a TiVC$_2$(110) slab [P4/mmm] (d$_{slab}$ = 8.4 Å) was studied in DFT (r2SCAN), where its work function φ equals 4.08 eV.

Within DFT (PBEsol), a neutral Ti vacancy in HfZrTiN3 [I4mm] (30-atom cell, from the pure elements) is found to have an energy of formation of 2.41 eV.

A neutral Cd vacancy (site 1 of 2) in CdZn2Se3 [P3m1] (48-atom cell) was studied in PBE+D3(BJ), where its largest atomic spin magnetic moment equals 0.001 μ_B.

Within DFT (r2SCAN), Zn$_{\mathrm{Ir}}$ in CrB-type ThIr (1 in every 12 substituted) is found to have a substitution energy E$_{sub}$ of 1.59 eV.

Neutral Vac$_{\mathrm{B}}$ (site 1 of 3) in AlB$_3$N$_2$P$_2$ [Cm] (calculated in a cell of 32 atoms) was studied in PBE+D3(BJ), where its mean radial displacement of the defect's first coordination shell (positive outward) equals -0.578 Å and its maximum atomic displacement in the host lattice equals 0.670 Å.

Ta$_2$NbSi$_6$ [C222] was studied in WC, where its D(E) averaged from about 0.2 eV below to about 0.2 eV above E$_F$ equals 0.364 states/eV per atom.

Within DFT (PBE), a (110) film of indium arsenide (InAs) (approx. thickness 9 Å, P instead of the outermost As) is found to have an electron affinity of 4.22 eV.

Within DFT (r2SCAN), a sheet of 1T-PtSe2 [P-3m1] (1 layer) is found to have an IP of 5.95 eV.

Within DFT (PBE), ordered Zr$_{1.5}$Ti$_{1.5}$VC$_2$N$_2$ [P2/m] is found to have a theoretical density of 6.055 g cm⁻³, an average distance from each atom to its closest neighbor of 2.164 Å, a unit-cell edge length a of 5.401 Å, a length of lattice vector b of 3.122 Å, a c lattice constant of 10.30 Å and a conventional unit cell angle β of 100.2 °.

a Cu$_2$NiSn(010) slab [P2$_1$/m] (d$_{slab}$ = 4.3 Å) was studied in SevenNet-0 (machine-learned potential), where its E$_{surf}$ equals 0.93 J m⁻².

Within DFT-LDA, neutral O$_{\mathrm{i}}$ in stishovite (silica) (calculated in a cell of 24 atoms) is found to have a theoretical widest DOS gap near the Fermi level E$_F$ of 5.015 eV and a theoretical HOMO-LUMO energy gap ΔE$_{HL}$ of 5.015 eV. Measurements on undoped SiO2 (P42/mnm) find an optical gap of 8.75 eV (single crystal, 290 K, optical absorption threshold).

Within PET-OMat-S (machine-learned potential), neutral Mg$_{\mathrm{Au}}$ in MgAu$_2$SiO$_4$ [P$\bar{3}$m1] (supercell size: 32 atoms, reference: pure elements) is found to have an energy of formation of -3.92 eV.

a GaBAs$_2$(11$\bar{2}$0) slab [P3m1] (d$_{slab}$ = 3.7 Å) was studied in DFT (PBE), where its IP equals 5.35 eV.

A neutral Sn vacancy (next to 4 Ge) in SnGeSi [P3m1] (24-atom cell, from the pure elements) was studied in DFT (r2SCAN), where its energy of formation equals 2.69 eV.

Within PET-MAD-S 1.6+D3(BJ) (machine-learned potential), ordered Hf$_{0.5}$Zr$_{0.5}$S$_{1.5}$Se$_{0.5}$ [Pm] (remark: without LO-TO splitting) is found to have a highest Γ-point phonon frequency of 317 cm^-1.

a FeCo$_4$(110) slab [I4/mmm] (d$_{slab}$ = 6.9 Å) was studied in DFT (PBEsol), where its net spin moment equals 1.90 μB/atom.